cubic La4O in Pm-3m by HSE06 (remark: without LO-TO splitting) => highest-frequency Γ mode without LO–TO splitting 236 1/cm
tetragonal GeSi3 in P-4m2, under 2 GPa by PBEsol (remark: without LO-TO splitting) => highest-frequency Γ mode without LO–TO splitting 499 1/cm; vs observed: Si0.75Ge0.25 (diamond-type random alloy, Fd-3m): highest zone-centre phonon = 502 cm⁻¹ (film, 300 K, Raman scattering)
trigonal LuMn2Sb2 in P-3m1 by MACE-MPA-0 (machine-learned potential) (remark: without LO-TO splitting) => highest-frequency Γ mode without LO–TO splitting 170 1/cm
tetragonal CsKS in P4/nmm by PET-OMAD-S+D3(BJ) (machine-learned potential) (remark: without LO-TO splitting) => highest-frequency Γ mode without LO–TO splitting 198 1/cm
rhombohedral InCu2Sn4 in R-3m, constrained to the AgCu2Sn4 lattice by PBEsol (remark: without LO-TO splitting) => highest-frequency Γ mode without LO–TO splitting 180 1/cm
cubic NbO (niobium monoxide) in Pm-3m, +3% biaxial strain in (110), no Poisson relaxation by HSE06 (remark: without LO-TO splitting) => highest-frequency Γ mode without LO–TO splitting 447 1/cm
In2Ga2Se3Te in Cm, +2% biaxial strain in the (100) plane, other dimensions held by SevenNet-0+D3(BJ) (machine-learned potential) (remark: without LO-TO splitting) => highest-frequency Γ mode without LO–TO splitting 241 1/cm
Sc2N in P63mc by PBEsol (remark: without LO-TO splitting) => highest-frequency Γ mode without LO–TO splitting 473 1/cm
tetragonal MgCd2HgS4 in I-42m, +0.5% (001) biaxial strain by r²SCAN (remark: without LO-TO splitting) => highest-frequency Γ mode without LO–TO splitting 342 1/cm
HgTe in F-43m, +1.2% biaxial strain in the (001) plane by PBEsol (remark: without LO-TO splitting) => highest-frequency Γ mode without LO–TO splitting 109 1/cm; vs observed: HgTe (zinc blende, F-43m): highest zone-centre phonon = 116 cm⁻¹ (film, 1.5 K, resonant Raman scattering)
gamma-copper(I) bromide by HSE06 (remark: without LO-TO splitting) => highest-frequency Γ mode without LO–TO splitting 125 1/cm; vs observed: highest zone-centre phonon = 135 cm⁻¹ (77 K, inelastic neutron scattering)
cubic Li2WO4 (lithium tungstate) in Fd-3m by PBEsol (remark: without LO-TO splitting) => highest-frequency Γ mode without LO–TO splitting 925 1/cm
orthorhombic CdBe4S2Se3 in Imm2, uniaxial [010] strain of +3%, laterally clamped by r²SCAN (remark: without LO-TO splitting) => highest-frequency Γ mode without LO–TO splitting 580 1/cm
trigonal HfPtS2Se2 in P-3m1 by rVV10 (remark: without LO-TO splitting) => highest-frequency Γ mode without LO–TO splitting 304 1/cm
monoclinic InTaO4 (indium tantalate) in C2/m by PBEsol (remark: without LO-TO splitting) => highest-frequency Γ mode without LO–TO splitting 896 1/cm; vs observed: InTaO4 (P2/c): highest zone-centre phonon = 829 cm⁻¹ (powder, Raman scattering)
rhombohedral MgCd2ZnO4 in R3m by MACE-MPA-0 (machine-learned potential) (remark: without LO-TO splitting) => highest-frequency Γ mode without LO–TO splitting 557 1/cm
YWN3 in R3c, at 2.5 GPa by PBEsol (remark: without LO-TO splitting) => highest-frequency Γ mode without LO–TO splitting 986 1/cm
Mg6SSe5 in C2/m by r²SCAN (remark: without LO-TO splitting) => highest-frequency Γ mode without LO–TO splitting 339 1/cm
stannite Cu2CdSnTe4, -1.6% [001] uniaxial strain by r²SCAN (remark: without LO-TO splitting) => highest-frequency Γ mode without LO–TO splitting 188 1/cm; vs observed: unstrained Cu2CdSnTe4 (I-42m): highest zone-centre phonon = 196 cm⁻¹ (powder, Raman)
orthorhombic Ti2W2CN in Imm2 by MACE-MPA-0 (machine-learned potential) (remark: doubtful: it relaxed to a cell whose proportions differ from the given one's by over 8%; without LO-TO splitting) => highest-frequency Γ mode without LO–TO splitting 611 1/cm
tetragonal MgCdS2 in P4/mmm by PBEsol (remark: without LO-TO splitting) => highest-frequency Γ mode without LO–TO splitting 274 1/cm
tetragonal Hg4SSe3 in P-4m2 by PBEsol (remark: without LO-TO splitting) => highest-frequency Γ mode without LO–TO splitting 230 1/cm
triclinic AgPbF6 in P-1 by HSE06 (remark: without LO-TO splitting) => highest-frequency Γ mode without LO–TO splitting 544 1/cm
rhombohedral La2NiSi in R3m by PBEsol (remark: without LO-TO splitting) => highest-frequency Γ mode without LO–TO splitting 307 1/cm
MgC2 in P42/mnm, +1% biaxial strain in the (001) plane, other dimensions held by PBEsol (remark: without LO-TO splitting) => highest-frequency Γ mode without LO–TO splitting 1915 1/cm
SiS2 in P3221, at 3 GPa by r²SCAN+D3(BJ)-ATM (remark: without LO-TO splitting) => highest-frequency Γ mode without LO–TO splitting 565 1/cm; vs observed: SiS2 (bulk chain structure of edge-sharing tetrahedra, Ibam) at ambient pressure: highest zone-centre phonon = 630 cm⁻¹ (Raman)
Sn2GeSi in P-4m2 by PET-OMAD-S (machine-learned potential) (remark: without LO-TO splitting) => highest-frequency Γ mode without LO–TO splitting 332 1/cm
trigonal WAlN2 in P3m1 by PBEsol (remark: without LO-TO splitting) => highest-frequency Γ mode without LO–TO splitting 766 1/cm
tetragonal In5P4As in I-4m2 by GFN1-xTB (tight binding) (remark: without LO-TO splitting) => highest-frequency Γ mode without LO–TO splitting 353 1/cm
thortveitite-type indium germanate in C2/m by r²SCAN+D3(BJ) (remark: without LO-TO splitting) => highest-frequency Γ mode without LO–TO splitting 1026 1/cm
YHf2NbO8 in I-4 by MACE-MPA-0 (machine-learned potential) (remark: without LO-TO splitting) => highest-frequency Γ mode without LO–TO splitting 778 1/cm
rhombohedral BaSrS2O8 in R-3 by HISS+SOC (remark: without LO-TO splitting) => highest-frequency Γ mode without LO–TO splitting 1241 1/cm